Computed values

## Ti5Sb [Cmmm]
DFT (r2SCAN) results
atomic volume: 17.8 Å3/atom

## MgNi₂O₃ [I4/mmm]
DFT (r2SCAN) results
atomic volume: 9.1 Å3/atom

## ScMoO₂ [C2/c]
r²SCAN+U results
atomic volume: 14.0 Å3/atom

## zinc-blende AlN
DFT (r2SCAN) results
atomic volume: 10.4 Å3/atom
lab value: AlN (P63mc): volume = 10.43 Å³/atom (diffraction)

## Ba2AgInO4 [P4/mmm]
DFT (r2SCAN) results
atomic volume: 18.6 Å3/atom

## SmTl [P4/mmm]
r²SCAN+rVV10 results
atomic volume: 27.7 Å3/atom
lab value: volume = 27.63 Å³/atom (diffraction)

## fluorite-type PtSn₂ [Fm-3m]
r²SCAN+rVV10 results
atomic volume: 22.4 Å3/atom
lab value: volume = 22.25 Å³/atom (diffraction)

## Lu₆Ni₂Sn [Immm]
DFT (r2SCAN) results
atomic volume: 23.5 Å3/atom
lab value: volume = 22.88 Å³/atom (diffraction)

## Cu₃PSe₄ [I-42m]
DFT (r2SCAN) results
atomic volume: 20.4 Å3/atom
lab value: Cu3PSe4 (Pmn21): volume = 20.45 Å³/atom (diffraction)

## MgSiO₃ [P-1]
DFT (r2SCAN) results
atomic volume: 10.4 Å3/atom
lab value: MgSiO3 (Pbca): volume = 10.42 Å³/atom (diffraction)

## CuCrTeO₆ [Pnn2]
DFT (r2SCAN) results
atomic volume: 10.3 Å3/atom

## NiVO₄ [C2/m]
r²SCAN+U results
atomic volume: 11.1 Å3/atom